[HSE06] ordered Sc0.25In0.5Al0.25N in P-42m, Cd-on-In substitution, 6.25% Cd doping: calculated largest gap near EF = 1.563 eV, calculated E_LUMO − E_HOMO = 0.474 eV, total spin magnetic moment of the cell = 1 μ_B, largest on-site spin moment = 0.155 μ_B
[PBEsol] GeC, neutral Ge vacancy in a sheet, 32-atom cell: calculated largest gap near EF = 0.920 eV, calculated E_LUMO − E_HOMO = 0.000 eV
[HSE06@PBE] ZrO2 in Ccce, neutral O vacancy, 24-atom simulation cell, +2% equibiaxial strain parallel to (110): calculated largest gap near EF = 3.713 eV, calculated E_LUMO − E_HOMO = 1.960 eV; vs expt.: undoped ZrO2 (phase not stated): band gap = 5.8 eV (indirect)
[PW91] WMo3S8 in P-6m2, Re substituting for Mo (site 2 of 2), 1 in 12: calculated largest gap near EF = 0.441 eV, calculated E_LUMO − E_HOMO = 0.000 eV
[HSEsol] ordered In0.25Al0.75N in P3m1: calculated largest gap near EF = 2.462 eV, calculated E_LUMO − E_HOMO = 2.462 eV
[PBEsol] GaAlO3 in R-3, neutral Al self-interstitial, calculated in a cell of 40 atoms: calculated largest gap near EF = 2.615 eV, calculated E_LUMO − E_HOMO = 0.124 eV; vs expt.: GaAlO3 (alloy, R-3c): band gap = 6.45 eV (film, XPS energy-loss onset)
[HSE06] Ba3SrNb2O9 in P-3m1, K-on-Ba substitution (12-fold site), 1 in every 6 substituted: calculated largest gap near EF = 3.712 eV, calculated E_LUMO − E_HOMO = 0.000 eV
[r2SCANh] wurtzite CdS in P63mc, Au-on-Cd substitution, 1 in every 18 substituted: calculated largest gap near EF = 1.253 eV, calculated E_LUMO − E_HOMO = 0.413 eV, total spin magnetic moment of the cell = 1 μ_B, largest on-site spin moment = 0.264 μ_B; vs expt.: undoped CdS (wurtzite, P63mc): band gap = 2.41 eV (direct)
[PBEsol] ordered In0.5Ga1.5O3 in Cm, Si-on-Ga substitution (site 1 of 3), 16.7% Si doping: calculated largest gap near EF = 1.500 eV, calculated E_LUMO − E_HOMO = 0.000 eV; vs expt.: In0.5Ga1.5O3 (alloy, monoclinic beta-Ga2O3 type (dominant), C2/m): band gap = 4.55 eV (film)
[r²SCAN] PbGeC2 in P-4m2, neutral H interstitial, 32-atom cell: calculated largest gap near EF = 0.305 eV, calculated E_LUMO − E_HOMO = 0.000 eV
[HSE06] LiNbO3 in C2/m: calculated largest gap near EF = 5.106 eV, calculated E_LUMO − E_HOMO = 5.106 eV; vs expt.: LiNbO3 (R3c): optical gap = 3.83 eV (optical absorption)
[rev-vdW-DF2] ordered MoS1.5Se0.5 in P21/m, Cl-on-Se substitution, 1 in every 4 substituted: calculated largest gap near EF = 0.518 eV, calculated E_LUMO − E_HOMO = 0.000 eV; vs expt.: MoS1.5Se0.5 (alloy, P63/mmc): optical gap = 1.79 eV (1 layer, photoluminescence)
[LDA] ordered In0.8Ga0.2P in Cm, neutral P vacancy (site 1 of 5), calculated in a cell of 30 atoms: calculated largest gap near EF = 0.274 eV, calculated E_LUMO − E_HOMO = 0.000 eV; vs expt.: undoped In0.8Ga0.2P (alloy, F-43m): band gap = 1.54 eV (single crystal, 300 K, direct, absorption)
[PBE+D4] hexagonal La2O3, Sr-on-La substitution, 16.7% Sr doping: calculated largest gap near EF = 4.125 eV, calculated E_LUMO − E_HOMO = 0.000 eV; vs expt.: undoped La2O3 (P-3m1): band gap = 6.0 eV
[PBE0] ordered Sn0.25Si0.75C in P3m1, Sc-on-Sn substitution, at a (0001) biaxial strain of +1.5% (ordered structure's axes), site fraction 1/4: calculated largest gap near EF = 2.127 eV, calculated E_LUMO − E_HOMO = 0.000 eV, total spin magnetic moment of the cell = 1 μ_B, largest on-site spin moment = 0.135 μ_B
[PBEsol] Ag3VO4 in P-1, Mg-on-Ag substitution (4-fold site), 1 in every 12 substituted: calculated largest gap near EF = 0.653 eV, calculated E_LUMO − E_HOMO = 0.000 eV